{"compound": "HP3-SiS2", "method": "SevenNet-l3i5 (machine-learned potential)", "cell volume per atom [Å³ per atom]": 23, "measured": "volume = 21.34 Å³/atom (diffraction)"}
{"compound": "tetragonal TiTaRu2", "space_group": "P4/mmm", "system": "+0.5% biaxial strain in the (001) plane", "method": "DFT-r2SCAN", "cell volume per atom [Å³ per atom]": 15}
{"compound": "beta-InSe", "space_group": "P63/mmc", "method": "r2SCAN+D4", "cell volume per atom [Å³ per atom]": 30}
{"compound": "LiNb2AgO6", "space_group": "R32", "method": "PET-OMat-S (machine-learned potential)", "cell volume per atom [Å³ per atom]": 12}
{"compound": "ScNbO4", "space_group": "P-4m2", "method": "DFT-r2SCAN", "cell volume per atom [Å³ per atom]": 11}
{"compound": "InGaAs2", "space_group": "Cm", "system": "+2.4% uniaxial strain along [100]", "method": "MACE-MPA-0 (machine-learned potential)", "cell volume per atom [Å³ per atom]": 27}
{"compound": "rhombohedral PbZnSeTe", "space_group": "R3m", "method": "DFT-PBEsol", "cell volume per atom [Å³ per atom]": 25}
{"compound": "hexagonal Ti2Ga", "space_group": "P63/mmc", "method": "DFT (LDA)", "cell volume per atom [Å³ per atom]": 15, "measured": "volume = 16.15 Å³/atom (diffraction)"}
{"compound": "tetragonal HfCo2Si2", "space_group": "I4/mmm", "method": "revPBE", "cell volume per atom [Å³ per atom]": 14}
{"compound": "orthorhombic GeO2", "space_group": "Pccn", "method": "DFT-r2SCAN", "cell volume per atom [Å³ per atom]": 16, "measured": "GeO2 (P42/mnm): volume = 9.26 Å³/atom (diffraction)"}
{"compound": "tetragonal GaAl4P5", "space_group": "I-4m2", "method": "AM05", "cell volume per atom [Å³ per atom]": 21}
{"compound": "Ga5P4As", "space_group": "Imm2", "method": "SevenNet-l3i5 (machine-learned potential)", "cell volume per atom [Å³ per atom]": 21}
{"compound": "trigonal Li2SnF6", "space_group": "P-31m", "system": "+1% uniaxial strain along [11-20]", "method": "PW91", "cell volume per atom [Å³ per atom]": 12}
{"compound": "monoclinic Ir2CoAl3", "space_group": "C2/m", "system": "+1.2% uniaxial strain along [010]", "method": "DFT-PBEsol", "cell volume per atom [Å³ per atom]": 13}
{"compound": "monoclinic ScGaO3", "space_group": "C2/m", "method": "PET-OMat-S (machine-learned potential)", "cell volume per atom [Å³ per atom]": 12}
{"compound": "hexagonal LaCu2", "space_group": "P6/mmm", "system": "at 3 GPa", "method": "DFT-PBEsol", "cell volume per atom [Å³ per atom]": 19, "measured": "LaCu2 (P6/mmm) at ambient pressure: volume = 20.81 Å³/atom (diffraction)"}